Q: What does SevenNet-l3i5 (machine-learned potential) give for ordered Zr0.75Ti0.25Sb (P3m1, trigonal)?
A: The volume is 24.2 Å³/atom.

Q: What does r²SCAN give for the V-Hf-Ga compound V3Hf4Ga (Pmmm, orthorhombic) (remark: doubtful)?
A: The volume is 18.6 Å³/atom.

Q: What does r²SCAN give for calcium scandium zinc germanide (CaScZn2Ge2) (P-3m1, trigonal)?
A: The volume is 19.7 Å³/atom.

Q: What does AM05 give for platinum gold phosphide (Pt5AuP) (P4/mmm, tetragonal)?
A: The volume is 15.2 Å³/atom.

Q: What does PET-OMAD-S (machine-learned potential) give for AuSbSe (C2/m, monoclinic)?
A: The volume is 24.7 Å³/atom.

Task: estimate the MACE-MPA-0 (machine-learned potential) result for SrLaVO4 (Cmmm).
Answer: volume 13.9 Å³/atom

Experiment gives Cu3Sn (Cmcm) at ambient pressure a volume of 14.27 Å³/atom (293 K, diffraction).
Q: What does r²SCAN give for gamma-Cu3Sn (under 8 GPa)?
A: The volume is 13.3 Å³/atom.

Q: What does r²SCAN give for bismuth tungsten nitride (BiWN3) (R3c, rhombohedral)?
A: The volume is 13.2 Å³/atom.

Q: What does PET-OMAD-S (machine-learned potential) give for aluminum scandium indium nitride (Al3Sc2In2N7) (I4/mmm, tetragonal) (ε_biax = +0.75% in the (001) plane)?
A: The volume is 10.6 Å³/atom.

Measurements on unstrained PbSnO3 (Fd-3m) find a volume of 15.39 Å³/atom (diffraction).
Q: What does rMS-RPBEl give for PbSnO3 (I4/mcm) (-0.75% biaxial strain in the (001) plane)?
A: The volume is 13.7 Å³/atom.

Q: What does r2SCAN+D3(BJ) give for Ge2S2SeTe (Pm, monoclinic) (ε_biax = +0.5% in the (100) plane)?
A: The volume is 23.0 Å³/atom.

Task: estimate the HSE06+D3 result for C7H6FN3O4S2 (P1, triclinic).
Answer: volume 11.1 Å³/atom

Q: What does r2SCAN+rVV10 give for In2B4PSb5 (P3m1, trigonal)?
A: The volume is 21.5 Å³/atom.

In experiments on unstrained Mg2Si (Fm-3m), the volume is 21.34 Å³/atom (diffraction).
Q: What does PBEsol give for Mg2Si (Fm-3m) (+0.8% uniaxial strain along [111])?
A: The volume is 21.2 Å³/atom.

Q: What does HSE06 give for barium lanthanum oxide (Ba2La2O5) (P4/mmm, tetragonal)?
A: The volume is 20.4 Å³/atom.

In experiments on C3H20Cl2N2O5Pt (P-1), the volume is 9.32 Å³/atom (150 K, diffraction).
Task: estimate the HSE06+D3(BJ) result for C3H20Cl2N2O5Pt (P-1) (remark: doubtful: the cell isn't fully relaxed).
Answer: volume 9.0 Å³/atom

Task: estimate the r2SCAN+rVV10 result for GeSe3 (P21/m, monoclinic).
Answer: volume 24.7 Å³/atom

Task: estimate the MACE-MPA-0 (machine-learned potential) result for W2CoAg (Pmm2) (at 8 GPa).
Answer: volume 14.4 Å³/atom

Q: What does PBEsol give for the Au-Ag-Cd compound Au4Ag4Cd (I4/mmm, tetragonal)?
A: The volume is 17.1 Å³/atom.

Task: estimate the PET-OMAD-S (machine-learned potential) result for InGa2BP4 (Amm2, orthorhombic).
Answer: volume 19.0 Å³/atom

Q: What does PET-OMat-S (machine-learned potential) give for the Ti-Nb-Co-Ag compound TiNb3Co7Ag (R3m, rhombohedral)?
A: The volume is 13.3 Å³/atom.

Q: What does HSEsol give for zinc tin oxide (ZnSnO3) (R32, rhombohedral)?
A: The volume is 11.1 Å³/atom.

Q: What does r²SCAN give for gold cadmium tin sulfide (Au2CdSnS4) (Pmn21, orthorhombic)?
A: The volume is 24.9 Å³/atom.

Task: estimate the PBEsol result for Zn3STe2 (P3m1, trigonal).
Answer: volume 25.0 Å³/atom